{"compound": "Nb3CuC2S2", "space_group": "P3m1", "method": "r2SCAN", "B0 [GPa]": 199}
{"compound": "Pd₃Al₄Ge", "space_group": "#160", "method": "r2SCAN", "B0 [GPa]": 132}
{"compound": "LiNiCuZnSb2", "space_group": "P4/nmm", "method": "r2SCAN+rVV10", "B0 [GPa]": 76}
{"compound": "Al₂VO₄(PO₄)", "space_group": "#5", "method": "r2SCAN", "B0 [GPa]": 7}
{"compound": "Ca₃(PO₄)₂", "space_group": "#14", "method": "r2SCAN", "B0 [GPa]": 70, "expt.": "Ca3(PO4)2 (R-3m): bulk modulus 100.2 GPa (powder, 300 K, synchrotron XRD in diamond-anvil cell to 40 GPa)"}
{"compound": "TiCuGe", "space_group": "I4/mmm", "method": "r2SCAN", "B0 [GPa]": 147}
{"compound": "Ni₂₄Ru₃OsZn₄", "space_group": "#221", "method": "r2SCAN", "B0 [GPa]": 201}
{"compound": "ordered Hg₀.₇₅Cd₀.₂₅Se", "space_group": "#31", "method": "r2SCAN+rVV10", "B0 [GPa]": 52}
{"compound": "Cs₂K₂ZnIn₂As₄", "space_group": "#49", "method": "r2SCAN", "B0 [GPa]": 19}
{"compound": "NaTa₄Ni₂₀Cu₄Te₄", "space_group": "#123", "method": "r2SCAN+rVV10", "B0 [GPa]": 76}
{"compound": "Cu₆PtO₈", "space_group": "#71", "method": "r2SCAN", "B0 [GPa]": 138}
{"compound": "ordered Ga₀.₅Al₀.₅F₃", "space_group": "#148", "method": "r2SCAN", "B0 [GPa]": 44}
{"compound": "Mg₆ThO₈", "space_group": "#129", "method": "r2SCAN+U", "B0 [GPa]": 157}
{"compound": "Cu3S2", "space_group": "Ia-3", "method": "r2SCAN", "B0 [GPa]": 93}
{"compound": "Mg₃Te₂I₂", "space_group": "#164", "method": "r2SCAN", "B0 [GPa]": 19}
{"compound": "Sc₂Te₂Se", "space_group": "#70", "method": "r2SCAN", "B0 [GPa]": 43}